First-principles data

- Cs2AgInCl6 double perovskite [Fm-3m]: r²SCAN mean atomic volume 29.1 A^3/atom; vs lab value: volume = 28.68 Å³/atom (213 K, diffraction)
- CdAg2SiS2Se2 [No. 42]: HLE17 calculated smallest valence-to-conduction band gap at the same k-point 1.586 eV
- CdZn3Ca2Se2Te4 [No. 5]: GGA-PBEsol (remark: doubtful) reciprocal of the direction-averaged inverse hole effective mass 0.982 m₀
- InCu2 [No. 63]: HSE min. optical phonon freq. at Γ (imag. as negative) 76.26 cm-1
- In3Ru [No. 136], +2% biaxial strain in (110), no Poisson relaxation: r²SCAN (remark: without LO-TO splitting) ω_max(Γ) 238 cm-1
- Ga3AlN3As [No. 8]: BEEF-vdW mean atomic volume 14.3 A^3/atom
- zinc-blende BeS [F-43m], -1.5% biaxial strain in the (111) plane, other dimensions held: HSE calculated smallest valence-to-conduction band gap at the same k-point 6.713 eV
- Ir2Ta [No. 10]: r²SCAN unit-cell parameter a 3.924 Å, lattice parameter b 3.866 Å, cell parameter along the c axis 6.330 Å, volumetric mass density 20.57 g/cm^3, ⟨d_NN⟩ 2.722 Å, avg. distance from Ir to its 12 NNs 2.775 Å
- PbIrNb [No. 216]: optB88-vdW (remark: without LO-TO splitting) ω_max(Γ) 171 cm-1
- MgBeSn2P2As2 [P1]: r²SCAN unit-cell parameter a 5.708 Å, lattice parameter b 5.713 Å, cell parameter along the c axis 7.021 Å, volumetric mass density 4.257 g/cm^3, ⟨d_NN⟩ 2.352 Å, avg. distance from Sn to its 4 NNs 2.578 Å
- InZnAgLi [No. 216]: r²SCAN+SOC mean atomic volume 17.0 A^3/atom
- Cu3Ge [Pm-3m]: GGA-PBEsol density of states N(E) averaged over approximately E_F ± 0.2 eV 0.319 states/eV per atom, mean Fermi velocity ⟨v_F⟩ 9.690 10⁵ m/s